{"formula": "CuNbO3F", "sg": "P-1", "xc": "r2SCAN+U", "volume [Å^3/atom]": 12.5, "measured": "volume = 12.44 Å³/atom (diffraction)"}
{"formula": "MAX-phase AlNTi₂", "xc": "the RPA on formation and cohesion (on r2SCAN's orbitals)", "remark": "from hcp Ti", "ΔEf^RPA [eV/atom]": -1.18}
{"formula": "Ga₂O₆Sr₃", "sg": "R3̄, rhombohedral", "xc": "r2SCAN", "density [g cm⁻³]": 4.63, "energy relative to competing phases [meV atom⁻¹]": 46, "E_coh per atom [eV/atom]": 5.15}
{"formula": "Ti2GaN", "sg": "P63/mmc", "xc": "r2SCANh", "magnetization M [μB/atom]": 0.00}